| crystal | space group | system | functional | remark | bulk modulus [GPa] | measured |
|---|---|---|---|---|---|---|
| hexagonal B2NAs | P-6m2, hexagonal | - | LDA | doubtful: the cell is unstable against strain in DFT | 94 | - |
| YGa5N6 | P2/m | - | PET-OMAD-S (machine-learned potential) | - | 191 | - |
| hexagonal Ta5C6 | P6_3/mcm, hexagonal | - | PET-OMAD-S (machine-learned potential) | - | 251 | - |
| BaB6 | Pm-3m | - | PET-OMAD-S (machine-learned potential) | - | 148 | - |
| orthorhombic In3PdNi2 | Cmmm, orthorhombic | - | PET-OMat-S (machine-learned potential) | - | 101 | - |
| CdI2-type HfS2 | - | - | PBE+D3(BJ) | - | 39 | bulk modulus 31.9 GPa |
| SnSi5Ge6 | Cm | - | SevenNet-l3i5 (machine-learned potential) | - | 70 | - |
| orthorhombic Li7Ge2 | Cmmm, orthorhombic | - | PBE | - | 31 | - |
| Al4HfZrC5 | R3m | - | PET-OMAD-S (machine-learned potential) | - | 186 | - |
| OsPBi | Pmn21 | - | PBE | - | 130 | - |
| tetragonal YSi2TaO8 | I-4m2, tetragonal | - | MACE-MPA-0 (machine-learned potential) | - | 194 | - |
| tetragonal ZrNbO4 | P-4m2, tetragonal | - | PBEsol | - | 204 | - |
| tetragonal CuRh4Fe5 | P4/m, tetragonal | - | MACE-MPA-0 (machine-learned potential) | - | 185 | - |
| hexagonal GaFe3Sc2 | P6_3/mmc, hexagonal | - | PET-OMat-S (machine-learned potential) | - | 94 | - |
| tetragonal Hf2LaKO6 | P4/mmm, tetragonal | - | MACE-MPA-0+D3(BJ) (machine-learned potential) | - | 178 | - |
| cubic ZrN | - | - | PBE | - | 252 | bulk modulus 248 GPa |
| trigonal GaY2N3 | P3m1, trigonal | - | SevenNet-l3i5 (machine-learned potential) | - | 113 | - |
| cubic TiSiO4 | F-43m, cubic | - | MACE-MPA-0 (machine-learned potential) | - | 105 | - |
| monoclinic ordered In0.5AlGa0.5Se3 | Cm, monoclinic | - | SevenNet-0 (machine-learned potential) | doubtful: it relaxed to a cell whose proportions differ from the given one's by over 8% | 13 | - |
| monoclinic ordered Cd0.5Zn0.5S0.2Te0.8 | Cm, monoclinic | - | MACE-MPA-0 (machine-learned potential) | - | 41 | - |
| zinc blende HfC | F-43m, cubic | - | LDA | - | 178 | HfC (Fm-3m): bulk modulus 241 GPa (298 K) |
| InN | F-43m | - | rev-vdW-DF2 | - | 126 | InN (wurtzite, P63mc): bulk modulus 139 GPa (X-ray) |
| In2TeSe | R3m | - | optB88-vdW | - | 29 | - |
| tetragonal Al2SrTe4 | I422, tetragonal | same cell size and shape as BaAl2Te4 | PET-OMat-S (machine-learned potential) | - | 16 | - |